crystal; space group; system; experimental value; functional; remark; result
ordered Sn0.5Ge0.5; P63/mmc, no. 194; at a pressure of 4.5 GPa; -; DFT (PBE); -; "density ρ 6.915 g/cc; average nearest-neighbor distance ⟨dNN⟩ 2.857 Å; shortest Sn nearest-neighbor distance 2.857 Å"
ordered BaAl2As0.5P1.5; P21, no. 4; -; -; PBE+D4; -; calculated energy gap 1.02 eV
monoclinic WO3; P21/c, no. 14; (001) in-plane biaxial strain of +1%; unstrained WO3 (P21/c): volume 13.24 Å³/atom (diffraction); DFT (PBEsol); -; volume per atom 13.9 Å3/atom
In3Ge; Fm-3m, no. 225; -; -; DFT (PBE); doubtful: the k-mesh, or the interpolation on it, may be too coarse; "DOS within ~0.2 eV of EF 0.383 states/eV per atom; mean Fermi speed 12.03 10⁵ m/s"
TaVO5; P2/m; at 15 GPa; TaVO5 (Pnma) at ambient pressure: volume 16.19 Å³/atom (diffraction); PET-OMat-S (machine-learned potential); -; volume per atom 11.5 Å3/atom
Al2SiO5; C2/c, no. 15; -; Al2SiO5 (sillimanite, Pnma): formation enthalpy -2573.6 kJ/mol (298.15 K); MACE-MPA-0 (machine-learned potential); -; formation energy per atom -3.00 eV/atom
ordered Ga0.25Al0.75As0.25Sb0.75; Cm, no. 8; -; -; DFT (PBE); -; formation energy per atom -0.23 eV/atom
3R-WS2; -; -; WS2 (P63/mmc): highest zone-centre phonon 438 cm⁻¹ (at 300 K, by infrared reflectance, on a pressed pellet); r²SCAN+D3(BJ); without LO-TO splitting; ω_max(Γ) 439 cm^-1
Al2BiLaO6; P-3m1, no. 164; -; -; DFT (PBE); -; volume per atom 13.5 Å3/atom
Mn2BiCl; P3m1; at 1.5 GPa; -; DFT (PBE); doubtful: differences from other cells or methods may come from unequal k-meshes, smearings or other settings; largest local spin magnetic moment μ_spin 4.047 Bohr magnetons
MgO; -; sheet; -; HSE06 hybrid DFT; -; calculated energy gap 4.28 eV
ordered Ga0.5Al0.5P; P3m1, no. 156; -; -; DFT (PBEsol); -; volume per atom 20.3 Å3/atom
NiAl3; Pm-3m, no. 221; -; -; DFT (PBEsol); -; "elastic stiffness c44 39.67 GPa; ν_VRH 0.339; isotropic aggregate VP 6.784 km/s; transverse acoustic velocity vT in polycrystalline form 3.347 km/s; Debye temperature from elastic constants 467.4 K"
NbO2; -; freestanding sheet; -; DFT (PBEsol); -; "lattice parameter along the a axis 2.947 Å; average nearest-neighbor distance ⟨dNN⟩ 2.064 Å; distance between the outermost atomic planes 2.338 Å"
Al2NiRh; P4/mmm, no. 123; -; -; DFT (PBE); -; "direction-averaged ρλ 11.17 10⁻¹⁶ Ω m²; basal-plane ρλ 11.78 10⁻¹⁶ Ω m²; product of resistivity and electron mean free path along the c direction 10.13 10⁻¹⁶ Ω m²; ν_VRH 0.306; isotropic aggregate VP 6.332 km/s; transverse acoustic velocity vT in polycrystalline form 3.346 km/s"
V3NbC4; P4/mmm; -; -; MACE-MPA-0 (machine-learned potential); -; "arithmetic mean of the Voigt and Reuss shear moduli 186.2 GPa; Young's modulus (Voigt–Reuss–Hill average) 465.7 GPa; elastic stiffness c11 550.4 GPa; elastic stiffness c12 259.7 GPa; elastic stiffness c13 132.5 GPa; elastic stiffness c33 653.6 GPa"
Bi2O2ICl; Pmn21; -; -; r2SCAN meta-GGA; -; calculated smallest direct gap 2.440 eV
tetragonal CuI; -; ε_[110] = -2%, uniaxial; -; DFT-LDA; -; "E_strained − E_unstrained 0.319 meV atom⁻¹; uniaxial stress σ (positive in tension) -0.251 GPa"
21R-SiC; R3m, no. 160; (0001) in-plane biaxial strain of +0.8%; unstrained SiC (phase not stated): electron mass 0.6 m_e (mean value); GFN1-xTB (tight binding); -; effective mass of electrons 0.58 m_0
wurtzite CdO; -; (11-20) in-plane biaxial strain of -2%; unstrained CdO (Fm-3m): volume 12.94 Å³/atom (diffraction); DFT (PBEsol); -; volume per atom 16.1 Å3/atom
InAl3P4; Pm; -; -; DFT (PBEsol); -; volume per atom 21.6 Å3/atom
ordered Si0.25Ge0.75; P-6m2, no. 187; ε_[1-100] = -1%, uniaxial; -; AM05; -; volume per atom 22.2 Å3/atom
RuWCN; P63mc; -; -; DFT (PBEsol); -; volume per atom 10.2 Å3/atom
ZrNiK2O4; F-43m, no. 216; -; -; DFT (PBE); -; formation energy per atom -1.71 eV/atom